Calculated properties

AlY2Sc [P4/mmm] by PBEsol -> Debye characteristic temperature from elastic data 289.9 K
rhombohedral CuPtSr2 [R3m] by r2SCAN -> Debye characteristic temperature from elastic data 148.0 K
TiIn [P4/mmm] by PBEsol -> Debye characteristic temperature from elastic data 367.6 K
ScAgSSe [R3m] by PBEsol -> Debye characteristic temperature from elastic data 242.1 K
trigonal InGeO3 [P-31m] by rVV10 -> Debye characteristic temperature from elastic data 368.1 K
NaAsTe2 [R3m] by PBEsol -> Debye characteristic temperature from elastic data 194.8 K
hexagonal VS [P-6m2] by r2SCAN -> Debye characteristic temperature from elastic data 691.7 K
Sc2InSb [R-3m] by PBEsol -> Debye characteristic temperature from elastic data 238.1 K
trigonal Be2SrP2 [P-3m1] by PBEsol -> Debye characteristic temperature from elastic data 521.4 K
CoNi3Al8 [Pm-3m] by HSE06 -> Debye characteristic temperature from elastic data 464.2 K
tetragonal CaCsH2F [P4/mmm] by SOGGA -> Debye characteristic temperature from elastic data 325.0 K
Ga3NP2 [Imm2] by PET-OMAD-S (machine-learned potential) -> Debye characteristic temperature from elastic data 452.4 K
4H-Cu [P63/mmc] by PET-OMAD-S (machine-learned potential) -> Debye characteristic temperature from elastic data 355.7 K [measured: Cu (fcc, Fm-3m): Debye temperature 315 K (298 K)]
orthorhombic Ga2InAs3 [Imm2] by PET-OMAD-S (machine-learned potential) -> Debye characteristic temperature from elastic data 270.3 K
orthorhombic Zn2Mg2S3Te [Cmmm] by r2SCAN -> Debye characteristic temperature from elastic data 387.8 K
orthorhombic Al3Zn2Mg [Cmmm] by HSE06 -> Debye characteristic temperature from elastic data 333.8 K
monoclinic CuSr6N [C2/m] by PBEsol -> Debye characteristic temperature from elastic data 179.2 K
monoclinic ordered Nb2In0.5Ga0.5 [C2/m] by r2SCAN -> Debye characteristic temperature from elastic data 324.9 K
tetragonal AuF [I4_1/amd] by PBEsol -> Debye characteristic temperature from elastic data 116.6 K
trigonal Rb2KCsTe2 [P-3m1] by PBEsol -> Debye characteristic temperature from elastic data 118.0 K
monoclinic HgCu2SiSTe3 [Cm] by PBEsol -> Debye characteristic temperature from elastic data 220.1 K
orthorhombic GaCuSTe [I2_12_12_1] by HISS -> Debye characteristic temperature from elastic data 288.7 K
monoclinic Sc6As2PSb3 [C2/m] by PBEsol -> Debye characteristic temperature from elastic data 352.0 K
hexagonal WP [P-6m2] by r2SCAN -> Debye characteristic temperature from elastic data 481.3 K [measured: WP (Pnma): Debye temperature 472 K (single crystal, calorimetric, low-temperature specific heat)]
trigonal SiWCN [P3m1] by PBEsol -> Debye characteristic temperature from elastic data 557.6 K
CoNi2Fe3 [C2/m] by SevenNet-0 (machine-learned potential) -> Debye characteristic temperature from elastic data 358.4 K
MgHg2ZnO4 [Cm] by MACE-MPA-0 (machine-learned potential) -> Debye characteristic temperature from elastic data 238.2 K
tetragonal RhTa [P4/mmm] by r2SCAN -> Debye characteristic temperature from elastic data 322.2 K
Ca3ZnO4 [Cmmm] by PBEsol -> Debye characteristic temperature from elastic data 532.2 K
Sc2InAlN4 [P2/m] by PBEsol -> Debye characteristic temperature from elastic data 724.7 K
Ag3Al [P-6m2] by r2SCAN -> Debye characteristic temperature from elastic data 270.4 K
monoclinic ordered InP0.6As0.4 [C2] by GFN1-xTB (tight binding) -> Debye characteristic temperature from elastic data 220.1 K